First-principles data

According to HSE, BaRu2GeP [I4mm] has an atomic volume of 20.2 Å³/atom. According to rVV10, TiTa2WS8 [P2/m] has an atomic volume of 19.5 Å³/atom. At the MACE-MPA-0 (machine-learned potential) level, Li3CrO3H3 [R3] shows an atomic volume of 9.9 Å³/atom. At the HSE level, SnGeSeTe [No. 160] shows an atomic volume of 27.7 Å³/atom. At the r²SCAN level, PbSrBa [No. 129] shows an atomic volume of 43.7 Å³/atom. At the MACE-MPA-0 (machine-learned potential) level, HfZr2CrC4 [C2/m] shows an atomic volume of 11.8 Å³/atom. According to GGA-PBEsol, Cd3Ag4MgCa2 [No. 115] has an atomic volume of 22.4 Å³/atom. According to r²SCAN, SiO2 [I41/amd] (started as I41/amd) has an atomic volume of 19.9 Å³/atom. Experiment gives SiO2 (P3121) a volume of 12.62 Å³/atom (diffraction). According to r²SCAN, Pb4SnSe2Te3 [Imm2] (+3% biaxial strain in the (010) plane) has an atomic volume of 34.1 Å³/atom. According to GGA-PBEsol, SrMg2NiF8 [P2/m] (spins parallel) has an atomic volume of 12.8 Å³/atom. At the HSE level, WMg3N4 [No. 12] (+1% isotropic strain within the (001) plane) shows an atomic volume of 12.2 Å³/atom. According to CHGNet 0.3.0 (machine-learned potential), WTiO4 [Pnna] has an atomic volume of 10.6 Å³/atom. According to r²SCAN, InAg2Ca3 [No. 123] has an atomic volume of 26.1 Å³/atom. At the HSE level, CuCo2W [No. 139] shows an atomic volume of 11.6 Å³/atom. At the PET-OMat-S (machine-learned potential) level, Ni3CrS4 [No. 215] shows an atomic volume of 17.5 Å³/atom. According to MEAM (force field), L10 FePt [P4/mmm] (at 2 GPa) has an atomic volume of 13.2 Å³/atom. When FePt (P4/mmm) at ambient pressure is measured, the volume is 13.70 Å³/atom (diffraction). According to GGA-PBEsol, Al4NiRu3 [No. 65] has an atomic volume of 12.9 Å³/atom. According to GGA-PBEsol, SnFeLaBaO6 [No. 7] (remark: not the ground state) has an atomic volume of 13.1 Å³/atom. At the r2SCAN+rVV10 level, alpha-germanium(II) selenide (uniaxially strained by -1.5% along [010]) shows an atomic volume of 23.8 Å³/atom. Experiment gives unstrained GeSe (Pnma) a volume of 22.91 Å³/atom (diffraction). At the GGA-PBEsol level, Cu3Ni2Y3 [No. 189] shows an atomic volume of 17.6 Å³/atom. According to GGA-PBEsol, Ga4BPAs4 [Imm2] has an atomic volume of 20.2 Å³/atom. According to r²SCAN, Cu2Fe4Ti5Ta [No. 139] has an atomic volume of 13.5 Å³/atom. At the r2SCAN+D3(BJ) level, C18H10Cl2 [No. 2] shows an atomic volume of 10.3 Å³/atom. In the lab, C18H10Cl2 (P-1) shows a volume of 10.80 Å³/atom (293 K, diffraction). At the GGA-PBEsol level, TiGa4O8 [No. 12] (pressure: 2 GPa) shows an atomic volume of 11.1 Å³/atom. At the HSE level, PdSc2Si2 [No. 12] (uniaxially strained by -1.2% along [001]) shows an atomic volume of 17.1 Å³/atom. At the CHGNet 0.3.0 (machine-learned potential) level, A15 V3Au [Pm-3n] (-0.5% uniaxial strain along [001]) shows an atomic volume of 14.5 Å³/atom. When unstrained V3Au (Pm-3m) is measured, the volume is 15.57 Å³/atom (diffraction). According to GGA-PBEsol, RhCo2Ni8 [C2/m] (-1.6% biaxial strain in the (010) plane) has an atomic volume of 10.6 Å³/atom. According to MACE-MPA-0 (machine-learned potential), Sc2FeIr2CoAl2 [P-4m2] has an atomic volume of 14.6 Å³/atom. At the r²SCAN level, CaLa2TiP4 [P2/m] shows an atomic volume of 23.4 Å³/atom. At the EAM (force field) level, FeCoPtNi [Pmmm] (+1.5% uniaxial strain along [010]) shows an atomic volume of 11.8 Å³/atom. According to GGA-PBEsol, Ir3Co [No. 221] has an atomic volume of 13.2 Å³/atom. At the GGA-PBEsol level, ZnPt4Fe [No. 123] shows an atomic volume of 14.1 Å³/atom.